{"formula": "CuBSe2", "sg": "C2/m", "xc": "r2SCAN", "K0 [GPa]": 40}
{"formula": "AlAuZr2", "sg": "P4/mmm", "xc": "r2SCAN", "K0 [GPa]": 122}
{"formula": "AlCo2Si", "sg": "P4/mmm", "xc": "r2SCAN", "K0 [GPa]": 214}
{"formula": "AuPt2Sr2", "sg": "Immm", "xc": "r2SCAN", "K0 [GPa]": 83}
{"formula": "Ca6AgIn2", "sg": "P42/mnm", "xc": "r2SCAN", "K0 [GPa]": 30}
{"formula": "Cu3PdCa4", "sg": "Pmm2", "xc": "r2SCAN", "K0 [GPa]": 43}
{"formula": "Ga2Rh3Mg", "sg": "P-3m1", "xc": "r2SCAN", "K0 [GPa]": 186}
{"formula": "Sn3PO4F3", "sg": "R3", "xc": "r2SCAN", "K0 [GPa]": 18}
{"formula": "Bi5SnCa8", "sg": "I-4", "xc": "r2SCAN+rVV10", "K0 [GPa]": 37}
{"formula": "Pt3Sc2Ca", "sg": "P4/mmm", "xc": "r2SCAN", "K0 [GPa]": 111}
{"formula": "AlFe6B2", "sg": "Immm", "xc": "r2SCAN", "K0 [GPa]": 181}
{"formula": "Al3Au2CuHf3", "sg": "P-62m", "xc": "r2SCAN", "K0 [GPa]": 149}
{"formula": "ErS2", "sg": "P21/c", "xc": "r2SCAN", "K0 [GPa]": 90}
{"formula": "ZnAg3Ca", "sg": "I4mm", "xc": "r2SCAN", "K0 [GPa]": 65}
{"formula": "CuCdCl4·4H2O", "sg": "P-1", "xc": "r2SCAN+rVV10", "K0 [GPa]": 28}
{"formula": "InIr2U2", "sg": "P4/mbm", "xc": "r2SCAN", "K0 [GPa]": 136}
{"formula": "Ir3PuB2", "sg": "P6/mmm", "xc": "r2SCAN", "K0 [GPa]": 262}
{"formula": "SnCoZrLi", "sg": "F-43m", "xc": "r2SCAN", "K0 [GPa]": 127}
{"formula": "Sn2Pt2Rh4B", "sg": "I4/mmm", "xc": "r2SCAN", "K0 [GPa]": 217}
{"formula": "LiGe", "sg": "I41/a", "xc": "r2SCAN", "K0 [GPa]": 45}
{"formula": "ordered Mg0.125Cd0.875O", "sg": "P3m1", "xc": "r2SCAN", "K0 [GPa]": 106}
{"formula": "La7GeP5", "sg": "Cmcm", "xc": "r2SCAN+rVV10", "K0 [GPa]": 66}
{"formula": "La2GeS", "sg": "I41/amd", "xc": "r2SCAN+rVV10", "K0 [GPa]": 69}
{"formula": "Ca3InAl", "sg": "Cmcm", "xc": "r2SCAN", "K0 [GPa]": 30}
{"formula": "Li2O", "sg": "P42/mnm", "xc": "r2SCAN", "K0 [GPa]": 71, "experimental value": "Li2O (Fm-3m): bulk modulus 82 GPa (300 K, from elastic constants by inelastic neutron scattering)"}
{"formula": "CoLaSi", "sg": "P4/nmm", "xc": "r2SCAN+rVV10", "K0 [GPa]": 58}
{"formula": "SrCrO3", "sg": "P21/m", "xc": "r2SCAN+U", "K0 [GPa]": 160, "experimental value": "SrCrO3 (perovskite, Pm-3m): bulk modulus 178 GPa (298 K, high-pressure x-ray diffraction)"}
{"formula": "In8PtO8", "sg": "Fm-3m", "xc": "r2SCAN", "K0 [GPa]": 132}
{"formula": "CaAg6O8", "sg": "Fm-3m", "xc": "r2SCAN", "K0 [GPa]": 110}
{"formula": "Zn2Sc5Te", "sg": "I4/mcm", "xc": "r2SCAN", "K0 [GPa]": 72}
{"formula": "LiCoSO5H", "sg": "P21/c", "xc": "r2SCAN+U", "K0 [GPa]": 59}
{"formula": "L12 RhMn3", "sg": "Pm-3m", "xc": "r2SCAN", "K0 [GPa]": 127}